DFT results

DFT (LDA) predicts that rock-salt LiCl (#225) has a calculated Eg (direct) of 6.077 eV. In the lab, it shows a band gap of 9.5 eV (rock-salt, approximate).
DFT-HSE06 gives ScBi2AlO6 (R3) (+3% biaxial strain in the (0001) plane, other dimensions held) a calculated Eg (direct) of 4.366 eV.
DFT-PBE predicts that ordered Ge0.5Si0.5O2 (#46) (in the SnSiO4 lattice) has a calculated Eg (direct) of 2.582 eV.
LAK predicts that a sheet of ZrMo2O8 has a calculated Eg (direct) of 3.889 eV.
DFT (LDA) predicts that ordered Sb2Se1.5Te1.5 (#31) ((010) plane strained biaxially by +1%) has a calculated Eg (direct) of 0.438 eV.
DFT-PBE gives CaCdO2 (#123) ((001) plane strained biaxially by +3.6%) (remark: doubtful: the gap is so narrow that the bands may be crossed or inverted) a calculated Eg (direct) of 0.960 eV. Experiment gives unstrained Cd0.5Ca0.5O (alloy, Fm-3m) an optical gap of 2.83 eV.
HSEsol gives ScPb2TaO6 (#25) (uniaxial strain ∥ [001]: +1%) a calculated Eg (direct) of 3.711 eV.
HSE06@PBE predicts that ordered NaTa0.5Nb0.5O3 (#148) has a calculated Eg (direct) of 4.230 eV.
LAK predicts that SnSiGe2 (P-4m2) has a calculated Eg (direct) of 0.367 eV.
DFT-HSE06 predicts that CuPt-ordered GaP0.5As0.5 (+2.4% strain along [0001], no Poisson relaxation) has a calculated Eg (direct) of 1.379 eV. When GaP0.5As0.5 (alloy, F-43m) is measured, the smallest direct gap is 2.04 eV (polycrystal, 1e+17 carriers per cm³, 300 K, electroreflectance).
HSE06@PBE predicts that tetragonal ZrO2 (ε_biax = +2.4% in the (001) plane, all other strains zero) has a calculated Eg (direct) of 5.773 eV. When ZrO2 (tetragonal, P42/nmc) is measured, the smallest direct gap is 5.87 eV (film, nanostructure, 5 nm layers in Al2O3 nanolaminate, Al2O3 absorption subtracted, optical transmission and reflection).
PBE0 predicts that sulvanite-type Cu3TaS4 (P-43m) has a calculated Eg (direct) of 4.192 eV.